Calculations on double perovskite NbScBa2O6 (Fm-3m, #225) (8 GPa) with PET-OMat-S (machine-learned potential) yield a volume of 14 Å³ per atom.
With r2SCAN meta-GGA, we obtain for Cu2InGaTe4 (I-4) a volume of 31 Å³ per atom.
Calculations on BaGaPO (P3m1) with PBEsol+D3 yield a volume of 21 Å³ per atom.
Calculations on stishovite (SiO2) (P4_2/mnm, #136) with non-SCC DFTB (tight binding) yield a volume of 7 Å³ per atom. Experimentally, SiO2 (P42/mnm) has a volume of 7.76 Å³/atom (diffraction).
With r2SCAN meta-GGA, we obtain for Pt2MnMgSr (I-4m2, #119) (remark: not the ground state) a volume of 21 Å³ per atom.
With BEEF-vdW, we obtain for AlTi2 (I4/mmm, #139) a volume of 17 Å³ per atom.
With PBEsol+D3, we obtain for Hg2Cd3Se5 (R3m, #160) a volume of 28 Å³ per atom.
With r²SCAN+rVV10, we obtain for Hf3SSeTe4 (P3m1, #156) a volume of 28 Å³ per atom.
With DFT (PBEsol), we obtain for PbSnHf2O8 (C2, #5) a volume of 12 Å³ per atom.
Calculations on Sn3GeO8 (R-3, #148) with MS2 yield a volume of 10 Å³ per atom.
With MACE-MPA-0 (machine-learned potential), we obtain for ZrNiGe (P-62m) a volume of 16 Å³ per atom.
Calculations on AlAuCs2H6 (Cm, #8) with HSE06 hybrid DFT yield a volume of 22 Å³ per atom.
With DFT (PBEsol), we obtain for BiPbO2F (P2_1/m, #11) (under uniaxial strain of -0.75% in the [001] direction) a volume of 18 Å³ per atom.
Calculations on CdZnSeTe (R3m) with Stillinger-Weber (force field) yield a volume of 28 Å³ per atom.
Calculations on GaAlCaSr (F-43m, #216) with DFT-LDA yield a volume of 25 Å³ per atom.
With r2SCAN meta-GGA, we obtain for Au4Ti3Zr (P4mm, #99) a volume of 18 Å³ per atom.
With PET-OMat-S (machine-learned potential), we obtain for InAl3Ag4Sc4 (Imm2, #44) a volume of 20 Å³ per atom.
Calculations on AgCuScY (F-43m, #216) with DFT-LDA yield a volume of 19 Å³ per atom.
With vdW-DF-cx, we obtain for Ca2MgTe3 (Cc) a volume of 40 Å³ per atom.
Calculations on CsPbTlCl6 (P312) (+1% biaxial strain in the (11-20) plane) with r²SCAN+SOC yield a volume of 38 Å³ per atom.
With DFT (PBEsol), we obtain for Hf3Ba4O10 (I4/mmm, #139) (8 GPa) a volume of 14 Å³ per atom.
With SCC-DFTB (tight binding), we obtain for hexagonal diamond Si (P6_3/mmc, #194) a volume of 20 Å³ per atom. In experiments on Si (Fd-3m), the volume is 20.02 Å³/atom (298 K, diffraction).
Calculations on CuNi2Ta (I-4m2, #119) with r2SCAN meta-GGA yield a volume of 12 Å³ per atom.
Calculations on 3R-GaAgO2 (under uniaxial strain of +1.5% in the [1-100] direction) with r2SCAN meta-GGA yield a volume of 12 Å³ per atom. When unstrained GaAgO2 (Pna21) is measured, the volume is 13.59 Å³/atom (293 K, diffraction).